rock-salt BrLi
functional: PBE+D3(BJ)
calculated smallest direct gap: 5.234 eV
measured: optical gap 7.2 eV (lowest absorption peak)

ordered W0.75Mo0.25S2 in P-6m2, #187, pressurized to 1.5 GPa
functional: PBE+D3(BJ)
calculated smallest direct gap: 1.529 eV
measured: W0.75Mo0.25S2 (alloy, P63/mmc): band gap 2.27 eV (1 layer, 300 K, scanning tunnelling spectroscopy)

ordered MoSe1.5Te0.5 in P3m1, #156, (0001) plane strained biaxially by -2.25%
functional: HSE06@PBE
calculated smallest direct gap: 1.628 eV
measured: MoSe1.5Te0.5 (alloy, P63/mmc): optical gap 1.42 eV (1 layer, photoluminescence peak)

ScPb2TaO6 in Amm2, -2% biaxial strain in the (001) plane
functional: rev-vdW-DF2
calculated smallest direct gap: 2.865 eV

barium copper sulfide BaCu2S2 in I4/mmm, #139, uniaxial [100] strain of +1%
functional: PBEsol
calculated smallest direct gap: 0.379 eV
measured: unstrained BaCu2S2 (α, Pnma): band gap 2.3 eV

N2OSi2 in Cmc2_1, #36, pressurized to 10 GPa
functional: HSE06@PBE
calculated smallest direct gap: 7.160 eV

HfSnS4, sheet, on the lattice of TiSnS4
functional: PBE
remark: doubtful: the gap is so narrow that the bands may be crossed or inverted
calculated smallest direct gap: 1.159 eV

ordered In0.4Ga0.2Al0.4As in Cm, #8
functional: HSE06@PBE
calculated smallest direct gap: 1.299 eV

tantalum vanadium sulfide TaVS5 in Pmn2_1, #31
functional: PBE
calculated smallest direct gap: 0.732 eV

In4AlAs5 in Cm
functional: r²SCANh
calculated smallest direct gap: 1.008 eV

ordered Mg0.5Zn0.5O in P3m1, #156, (10-10) plane strained biaxially by -2%
functional: PBE
calculated smallest direct gap: 1.706 eV
measured: Mg0.5Zn0.5O (alloy, P63mc): band gap 4.5 eV (film)

AlGeO8SiTa in I-4m2, #119, (001) plane strained biaxially by +1%
functional: HSE06@PBE
calculated smallest direct gap: 5.907 eV

GeSSe, sheet
functional: PW91
remark: doubtful: the gap is so narrow that the bands may be crossed or inverted
calculated smallest direct gap: 0.694 eV

LiRhO2 in Fd-3m
functional: PBEsol
calculated smallest direct gap: 1.239 eV

t-HfO2
functional: GW (G₀W₀@PBE)
calculated smallest direct gap: 6.450 eV
measured: HfO2 (monoclinic, P21/c): smallest direct gap 5.61 eV (powder, 300 K, diffuse reflectance)

S2SeZn3 in I-4m2, #119, (001) plane strained biaxially by -1.5%
functional: HSE06@PBE
calculated smallest direct gap: 2.857 eV

platinum hydride PtH4 in I4_1md, #109, (001) plane strained biaxially by -1%
functional: GLLB-SC
calculated smallest direct gap: 3.738 eV

ordered Sc0.5Ga0.5N in P3m1, #156, using the InGaN2 cell parameters
functional: HSE06
calculated smallest direct gap: 2.978 eV

AlBGaN3 in P3m1, #156, pressurized to 1.5 GPa
functional: PBE
calculated smallest direct gap: 3.233 eV

LaO3Sb in P2_1/m, #11
functional: HSE06
calculated smallest direct gap: 3.032 eV

ordered Sc0.6Al0.4N in Immm, #71
functional: PBE
calculated smallest direct gap: 1.050 eV

bismuth niobium carbide BiNbC2 in P6_3mc, #186
functional: HSEsol
calculated smallest direct gap: 1.717 eV

cadmium hafnium tin oxide Cd2HfSnO6 in R3, #146
functional: HSE06+D3(BJ)
calculated smallest direct gap: 3.387 eV

Hf3S4Se2 in P-3m1, +1.5% biaxial strain in the (0001) plane, other dimensions held
functional: optB88-vdW
calculated smallest direct gap: 1.385 eV